r2SCAN+rVV10 run on osbornite (TiN) finished: average DOS within approximately ±0.2 eV of the Fermi level = 0.409 states/eV per atom, average Fermi velocity = 7.271 10⁵ m/s
PBEsol run on rhombohedral CaLa2TiO6 (R-3) finished: formation enthalpy = -3.38 eV atom⁻¹
LDA run on trigonal Ge6O (P-31m) finished: volume = 16.7 A^3/atom
MACE-MPA-0 (machine-learned potential) run on monoclinic YLuSi2O7 (C2/c) finished: volume = 13.1 A^3/atom
PBE0@PBE run on HfZrS4, sheet, +1.5% biaxial strain in its plane finished: computed lowest direct bandgap = 3.113 eV
rev-vdW-DF2 run on Zr4Se5S3 (Cm), on the lattice of Mo4Se5S3 finished: average DOS within approximately ±0.4 eV of the Fermi level = 0.563 states/eV per atom
PBE+D3 run on rhombohedral NaLaS2 (R-3m) finished: computed band-gap energy = 2.58 eV
LDA run on CuIn2 (Amm2), at 1 GPa finished: average DOS within approximately ±0.2 eV of the Fermi level = 0.380 states/eV per atom
PW91 run on trigonal Cd2AsI (P3m1) finished: average DOS within approximately ±0.2 eV of the Fermi level = 0.150 states/eV per atom, average Fermi velocity = 4.079 10⁵ m/s
PBE run on monoclinic Mo3W5N8 (C2/m), [001] axis strained uniaxially by +2.4% finished: longest N–neighbour distance in the first coordination sphere = 2.224 Å, average strain perpendicular to the loading direction = -0.550 %
GFN1-xTB (tight binding) run on trigonal Mo4S7Se (P3m1), biaxially strained by -1.5% in the (0001) plane (remark: doubtful: it relaxed to a cell whose proportions differ from the given one's by over 8%) finished: volume = 17.7 A^3/atom
SevenNet-l3i5 (machine-learned potential) run on cubic HfO2 (Fm-3m) finished: volume = 10.9 A^3/atom; vs experiment: volume = 11.15 Å³/atom (diffraction)
PET-OMAD-S (machine-learned potential) run on NbVO5 (Cm), -1.5% biaxial strain in the (001) plane finished: volume = 12.8 A^3/atom
PBE+SOC run on Ti4InAlC2 (P-6m2), +3% biaxial strain in the (0001) plane finished: average DOS within approximately ±0.2 eV of the Fermi level = 0.325 states/eV per atom
PBE run on bcc Fe finished: magnetization M = 2.17 Bohr magnetons per atom; vs experiment: saturation moment per atom = 2.221 μB (0 K)
PBE run on cubic AlVRe2 (F-43m), +3% axial strain along [001] at fixed cross-section (remark: doubtful: it includes the strain energy of another functional's geometry) finished: energy difference ΔE with respect to the unstrained lattice = -7.970 meV per atom
PBEsol run on tetragonal ZrWN (P4/nmm) finished: volume = 14.2 A^3/atom
MACE-MPA-0 (machine-learned potential) run on monoclinic WMo7N8 (P2/m), [100] axis strained uniaxially by +2% finished: energy difference ΔE with respect to the unstrained lattice = 6.310 meV per atom, axial stress under uniaxial loading (tensile positive) = 10.03 GPa
PBE run on hexagonal AlB3As4 (P-6m2) (remark: doubtful: it includes the strain energy of another functional's geometry) finished: formation enthalpy = 0.65 eV atom⁻¹
r2SCAN run on orthorhombic Zr5HfN6 (Pmmm) (remark: doubtful: it includes the strain energy of another functional's geometry) finished: formation enthalpy = -1.99 eV atom⁻¹
PBE+U run on tetragonal Cu2MnF4 (P4122) finished: largest on-site spin moment = 4.660 Bohr magnetons
PBE+D3(BJ) run on hexagonal WSeS (P-6m2) finished: formation enthalpy = -0.74 eV atom⁻¹
SCAN run on trigonal MgCd2ZnO4 (P3m1) finished: computed lowest direct bandgap = 0.429 eV
r2SCAN run on cubic MnAu (Pm-3m), +1% axial strain along [001] at fixed cross-section finished: computed band-gap energy = 0.00 eV; vs experiment: unstrained MnAu (phase not stated): band gap = 0 eV (metallic, no gap)
r2SCAN run on monoclinic Cr2P2VO8 (P21/c) finished: magnetization M = 0.00 Bohr magnetons per atom
LDA run on zinc-blende CdS (F-43m), biaxially strained by +2% in the (001) plane finished: volume = 24.3 A^3/atom; vs experiment: unstrained CdS (F-43m): volume = 24.81 Å³/atom (diffraction)
PBEsol run on hexagonal SnSiC2 (P63mc), P3m1 configuration, 50% heteroatomic pairs finished: volume = 13.0 A^3/atom
PBE run on monoclinic GeSi3O8 (C2) finished: bulk modulus B0 = 17 GPa
PBEsol run on cubic PbGe (F-43m) finished: volume = 32.8 A^3/atom
r2SCAN run on rhombohedral Cs2Zn3ZrF12 (R-3m), +3.6% biaxial strain in (0001), no Poisson relaxation finished: energy difference ΔE with respect to the unstrained lattice = 14.38 meV per atom
PBE run on tetragonal PbBi2Te4 (I-4m2) finished: formation enthalpy = -0.16 eV atom⁻¹; vs experiment: PbBi2Te4 (R-3m): formation enthalpy = -168.5 kJ/mol (298 K)
HSE06@PBE run on rhombohedral GaInO3 (R3c) finished: computed lowest direct bandgap = 3.345 eV; vs experiment: GaInO3 (β-Ga2O3 type, C2/m): band gap = 3.3 eV (approximate)